## Sc2ZrCu intermetallic (No. 123)
r2SCAN meta-GGA results
compression modulus: 80 GPa

## Sc3Ni4B4C3 (No. 139)
r2SCAN meta-GGA results
Sc 3d PDOS at EF (states/eV/Sc atom): 0.26
Ni 3d PDOS at EF (states/eV/Ni atom): 0.29
B 2p PDOS at EF (states/eV/B atom): 0.11
C 2p PDOS at EF (states/eV/C atom): 0.056

## C9H8BrIOSe (No. 4)
r2SCAN+rVV10 results
effective mass of holes in the b direction: 1.6 m0
effective hole mass 11° away from the [10−1] direction: 14 m0
effective hole mass 9° away from the [101] direction: 27 m0

## samarium orthoborate (No. 2)
r2SCAN meta-GGA results
remark: 4f levels left out
distance to the convex hull: 10 meV atom⁻¹
mass density: 5.91 g/cc

## CaScNi2Ge2 (calcium scandium nickel germanide) (No. 164)
r2SCAN meta-GGA results
volume-specific absorption cross-section σ_abs/V of a small sphere in H₂O (400–700 nm): 17 μm²/μm³
volume-specific absorption cross-section σ_abs/V of a small sphere in H₂O (700–1350 nm): 8.9 μm²/μm³

## ScIn(AsO4)2 (No. 119)
r2SCAN shifted to the HSE06 gap results
zero-frequency electronic refractive index: 1.88
ε∞: 3.53
optical constant n at 589 nm: 1.91
long-wavelength birefringence: 0.115
Δn at 589 nm: 0.120
V-number: 44

## SrAgFe2Cl8 (strontium silver iron chloride) (No. 12)
r2SCAN+U+rVV10 results
⟨q_Bader⟩(Ag): 0.65 e
⟨q_Bader⟩(Sr): 1.65 e
⟨q_Bader⟩(Fe): 1.47 e
⟨q_Bader⟩(Cl): -0.66 e

## β-Cu2V2O7 (C2/c)
r2SCAN+U results
atomic volume: 13.3 Å^3/atom
lab value: volume 13.30 Å³/atom (diffraction)